## Ag₂CO₃ (silver carbonate) (space group P2₁/m, monoclinic), uniaxially strained by -2.4% along [010]
r²SCAN results
volume per atom: 12.4 A^3/atom
expt.: unstrained Ag2CO3 (P21/m): volume = 12.57 Å³/atom (diffraction)

## zinc-blende gallium antimonide (space group F-43m, cubic), uniaxially strained by +0.8% along [001]
PBEsol results
volume per atom: 28.6 A^3/atom

## Ni₃PdGe₄ (space group Pm, monoclinic)
SevenNet-0 (machine-learned potential) results
volume per atom: 14.4 A^3/atom

## HgZnPbTe₃ (space group Imm2, orthorhombic)
PET-OMat-S (machine-learned potential) results
volume per atom: 37.8 A^3/atom

## Ni₂SO (space group P4/mmm, tetragonal)
PBE results
remark: doubtful
volume per atom: 11.3 A^3/atom

## RhIrO4 (space group Cmmm), at 12 GPa
r²SCAN results
volume per atom: 10.1 A^3/atom

## Hf₂SSe₃ (space group P3m1, trigonal), under biaxial strain of +1% in the (0001) plane
PBE+D3(BJ) results
volume per atom: 23.9 A^3/atom

## MoVTiN₃ (space group P3m1, trigonal), pressure: 4.5 GPa
SevenNet-l3i5 (machine-learned potential) results
remark: doubtful: it relaxed to a cell whose proportions differ from the given one's by over 8%
volume per atom: 9.4 A^3/atom